formula & space group & system & theory & remark & result & measured \\
\hline
K4BePAs & R3m & +1.12% shear strain between [1-100] and [0001] & PBE & - & E$_{strain}$ 0.054 meV/atom; τ$_{shear}$ 0.047 GPa & - \\
Ag1 Br2 F3 Na4 & Immm & - & PBEsol & - & unit cell dimension a 3.593 Å; b-axis length 5.468 Å; unit-cell edge length c 18.57 Å; calculated density 3.793 g/cm³; mean nearest-neighbour (NN) spacing 2.453 Å; minimum distance from Br to its nearest neighbors 2.768 Å & - \\
RbNaO & P4/nmm & - & PET-OMat-S (machine-learned potential) & - & volume 24.3 Å³/atom & - \\
2H-silicon carbide & - & - & MEAM (force field) & - & polycrystalline transverse sound velocity 6.724 km/s; θ$_D$ from the mean sound velocity 1019 K & SiC (3-layer polytype, F-43m): Debye temperature = 1110 K (calorimetric, T→0 limit from published cryogenic heat capacities); SiC (phase not stated): transverse speed of sound = 7485 m/s (ceramic) \\
intermetallic MnFeCo$_3$Ni$_3$ & P4mm & +3% uniaxial strain parallel to [001] & PBEsol & - & calculated energy gap 0.00 eV & - \\
Sc2Ge2O7 & C2/c & - & PBE & - & average electron effective mass 0.59 m_0 & - \\
wurtzite MgSe & P63mc & - & SevenNet-0 (machine-learned potential) & - & G$_{VRH}$ 19.66 GPa; Young's modulus (Voigt–Reuss–Hill average) 51.79 GPa; c$_{11}$ 76.52 GPa; c$_{12}$ 37.26 GPa; c$_{13}$ 30.66 GPa; c$_{33}$ 75.32 GPa & - \\
Ge1 Si3 & P$\bar{4}$m2 & - & LAK & - & G$_{VRH}$ 70.25 GPa; Young's modulus (Voigt–Reuss–Hill average) 167.1 GPa; c$_{11}$ 191.6 GPa; c$_{12}$ 24.28 GPa; c$_{13}$ 53.20 GPa & - \\
platinum palladium cobalt silicide (PtPdCo$_2$Si$_4$) & Pm & - & PBEsol & - & N(E) within ~0.2 eV of E$_F$ 0.292 states/eV per atom & - \\
S4 Se4 Ta1 W3 & P3m1 & -0.5% uniaxial strain parallel to [1$\bar{1}$00] & PBE+D3(BJ) & - & volume 18.9 Å³/atom & - \\
intermetallic CoPd & P3m1 & +1.2% uniaxial strain parallel to [0001] & PBE & - & mean transverse strain ε$_{trans}$ -0.317 % & - \\
Mo2 S1 Se3 & - & two-dimensional crystal, in-plane uniaxial ε = +2%, ⊥ shortest lattice translation & PBE+rVV10L & doubtful & E$_{vac}$ − E$_{CBM}$ 3.89 eV & - \\